Calculated properties

With DFT (PBEsol), we obtain for TaMnB4 (space group R3m) a magnetic moment per atom of 0.21 μ_B/atom. Calculations on Cu₂V₂O₇ (space group C2/m, No. 12) (strained +3.38% in shear between [100] and [010]) with PBE+U yield a magnetic moment per atom of 0.00 μ_B/atom. Calculations on cubic perovskite BaRuO3 (space group Pm-3m) (at 4 GPa) with DFT (PBE) (remark: doubtful) yield a magnetic moment per atom of 0.24 μ_B/atom. When BaRuO3 (3C cubic perovskite, Pm-3m) at ambient pressure is measured, the saturation moment per atom is 0.16 μB. Calculations on L12 MnPt3 (space group Pm-3m) with PW91 yield a magnetic moment per atom of 1.08 μ_B/atom. As measured, MnPt3 (Pm-3m) has a saturation moment per atom of 1.03 μB (Cu3Au type, 77 K). With DFT (LDA), we obtain for rock-salt NiO (remark: not the ground state; doubtful: the cell isn't fully relaxed) a magnetic moment per atom of 0.42 μ_B/atom. Calculations on FeC₂N₂S₂ (space group P1̄, No. 2) (ε_biax = -1.6% in the (001) plane) with optB88-vdW yield a magnetic moment per atom of 0.00 μ_B/atom. Calculations on Ca₄Cr₆WO₁₆ (space group C2, No. 5) with DFT (r2SCAN) yield a magnetic moment per atom of 0.00 μ_B/atom. With PBE+U, we obtain for CsFeV₂O₇ (space group P2/c, No. 13) a magnetic moment per atom of 0.00 μ_B/atom.